Computed values

When Fe3TlTe3 (P63/m) is measured, the volume is 22.84 Å³/atom (diffraction). With PET-OMat-S (machine-learned potential), we obtain for Fe3TlTe3 in P63/m a mean atomic volume of 24.2 A^3/atom.
Calculations on PtNiGeSi in Pmn21 (ε_biax = +0.8% in the (100) plane) with SCAN yield a density of electronic states g(E) within roughly 0.2 eV on either side of the Fermi level of 0.304 states/eV per atom.
Calculations on Sn3GeSi2N8 in Pm (ε_biax = -2% in the (001) plane) with PBE yield an effective mass of electrons of 0.24 mₑ.
As measured, In (I4/mmm) has a C13 of 40.5 GPa (single crystal, 293 K), a C33 of 44.4 GPa (single crystal, 293 K), a C44 of 6.6 GPa (tetragonal), a Poisson's ratio of 0.45 (tetragonal), a longitudinal speed of sound of 2.56 km/s (polycrystal, 293 K) and a transverse speed of sound of 710 m/s (A6 (tetragonal)). Calculations on In in I4/mmm with PBE+D3(BJ) yield an elastic stiffness constant C13 of 39.46 GPa, an elastic stiffness constant C33 of 46.18 GPa, an elastic stiffness constant C44 of 12.89 GPa, a ν_VRH of 0.448, an isotropic aggregate VP of 2.553 km s⁻¹ and a polycrystalline transverse sound velocity of 0.781 km s⁻¹.
With r2SCAN, we obtain for La2Ag4TlCd in P4/mmm a density of electronic states g(E) within roughly 0.2 eV on either side of the Fermi level of 0.655 states/eV per atom.
Calculations on TiSTe in P-6m2 with LDA yield a net spin moment of 0.00 Bohr magnetons per atom.
Experimentally, InTe (I4/mcm) has a band gap of 0.22 eV (polycrystal, optical absorption). With PBE+D3(BJ), we obtain for indium monotelluride in R3m a calculated bandgap of 0.25 eV.
Calculations on TaNbC2 in P4/mmm with PET-OMat-S (machine-learned potential) yield a lowest optical-branch frequency at the BZ center (negative for an imaginary mode) of 165.5 1/cm.
Calculations on TiSiC2 in P3m1 (ε_[1-100] = -2.4%, uniaxial) with MACE-MPA-0 (machine-learned potential) yield a mean atomic volume of 11.8 A^3/atom.
Calculations on ordered ZnSe0.25Te0.75 in P3m1 with HSE06+D3(BJ) yield a calculated bandgap of 1.65 eV.
With PBE+U, we obtain for Co2Mn3FeO8 in R-3m a formation energy from the elements of -1.75 eV atom⁻¹.
Calculations on Ga8Te3Se3S2 in Cm (ε_[010] = +1.5%, uniaxial) with SevenNet-0+D3(BJ) (machine-learned potential) yield a mean atomic volume of 26.1 A^3/atom.
Calculations on layered perovskite Sr2MoO4 (applied [001]–[100] shear of +2.25%) with PET-OMat-S (machine-learned potential) yield a strain-induced change in total energy of 1.337 meV/atom and a shear stress of 1.269 GPa.
Calculations on Sr3B2Cr3O12 in P-62m with PBE+U yield a formation energy from the elements of -2.64 eV atom⁻¹.
With PBE, we obtain for GeSi2O6 in C2 (-2% biaxial strain in the (001) plane) a calculated smallest direct gap of 4.781 eV.
Calculations on NbW2ReSe8 in Pmm2 with rev-vdW-DF2 yield a calculated bandgap of 0.69 eV.